Calculated properties

B2 CuY by PBEsol -> bulk modulus K 78 GPa [observed: bulk modulus = 70.1 GPa (single crystal, from measured single-crystal elastic constants)]
monoclinic MoWS2Te2 (Cm) by rVV10 -> bulk modulus K 44 GPa
hexagonal Bi2ZnAlCu12 (P-6m2) by SevenNet-l3i5 (machine-learned potential) -> bulk modulus K 90 GPa
rhombohedral GaAlSbBi (R3m) by MACE-MPA-0 (machine-learned potential) -> bulk modulus K 50 GPa
MgZn3I8 (P-3m1) by PET-MAD-S 1.6+D3(BJ) (machine-learned potential) -> bulk modulus K 20 GPa
orthorhombic PdPtSi2 (Pmc21) by MACE-MPA-0 (machine-learned potential) -> bulk modulus K 166 GPa
monoclinic Ge2SnSi3N8 (Pm) by SevenNet-l3i5+D3(BJ) (machine-learned potential) -> bulk modulus K 136 GPa
Fe3CoNi8 (Pmmm) by MACE-MPA-0 (machine-learned potential) -> bulk modulus K 206 GPa
In3Ga2AlSb6 (Pm) by SevenNet-0 (machine-learned potential) -> bulk modulus K 39 GPa
trigonal InB5N6 (P31m) by PET-MAD-S 1.6 (machine-learned potential) -> bulk modulus K 334 GPa
trigonal NiPtFe (P3m1) by PBEsol -> bulk modulus K 230 GPa
HfZrBr8 (P2) by PET-OMAD-S+D3(BJ) (machine-learned potential) -> bulk modulus K 15 GPa